{"formula": "Lu4N3", "sg": "I-43m", "xc": "PBEsol", "volume [Å³/atom]": 15.1}
{"formula": "AlSiC2", "sg": "P-4m2", "xc": "r2SCAN", "volume [Å³/atom]": 11.2}
{"formula": "Pb2BiMgTiNbO9", "sg": "P3c1", "xc": "HSE06", "volume [Å³/atom]": 13.1}
{"formula": "Ca4Sc3N5", "sg": "R-3m", "xc": "r2SCAN", "volume [Å³/atom]": 16.6}
{"formula": "CuTi6Nb3O20", "sg": "C2", "xc": "HSE06", "volume [Å³/atom]": 11.9}
{"formula": "BeGaBO4", "sg": "I-4", "xc": "r2SCAN", "volume [Å³/atom]": 8.6}
{"formula": "Zn3SnSb4", "sg": "I-42m", "xc": "r2SCAN", "volume [Å³/atom]": 29.4}
{"formula": "hP6-tungsten diboride", "case": "non-spin-polarized", "xc": "r2SCAN", "volume [Å³/atom]": 9.5, "measured": "WB2 (P6/mmm): volume = 8.03 Å³/atom (diffraction)"}
{"formula": "Co4NiBe3GeSi", "sg": "R3m", "xc": "r2SCAN", "volume [Å³/atom]": 9.6}
{"formula": "AgSi2BP4", "sg": "I-42m", "xc": "HSE06+D3", "volume [Å³/atom]": 16.3}
{"formula": "Ba2SrIr2O9", "sg": "P63/mmc", "xc": "HSE06", "volume [Å³/atom]": 14.2}
{"formula": "CoBO3", "sg": "C2/c", "xc": "r2SCAN", "volume [Å³/atom]": 7.4}
{"formula": "LiC6", "sg": "R-3m", "xc": "r2SCAN", "volume [Å³/atom]": 8.4}
{"formula": "Hf4InGaC2", "sg": "P-6m2", "xc": "PBEsol", "volume [Å³/atom]": 16.6}
{"formula": "Na2TiMoO6", "sg": "R3", "xc": "r2SCAN", "volume [Å³/atom]": 11.3}
{"formula": "Li3CuS8", "sg": "R-3", "xc": "r2SCAN", "volume [Å³/atom]": 17.5}
{"formula": "Mg8ZnN6", "sg": "P63/mcm", "xc": "HSE06", "volume [Å³/atom]": 12.4}
{"formula": "InCrS3", "sg": "R3c", "xc": "r2SCAN", "volume [Å³/atom]": 19.5}
{"formula": "ZnGa2SnP4", "sg": "P-42m", "xc": "r2SCAN", "volume [Å³/atom]": 21.4}
{"formula": "vanadium(V) oxide", "sg": "Cmm2", "xc": "r2SCAN+U+rVV10", "volume [Å³/atom]": 12.2, "measured": "V2O5 (Pmmn): volume = 12.91 Å³/atom (diffraction)"}
{"formula": "SnTa2Se4", "sg": "R-3m", "xc": "optB86b-vdW", "volume [Å³/atom]": 22.6}
{"formula": "copper titanate", "sg": "Cm", "xc": "r2SCAN+U", "volume [Å³/atom]": 10.1}
{"formula": "NaSnBi3", "sg": "R3m", "xc": "r2SCAN+rVV10", "volume [Å³/atom]": 33.2}
{"formula": "Si2B7P7", "sg": "R3m", "xc": "r2SCAN", "volume [Å³/atom]": 12.6}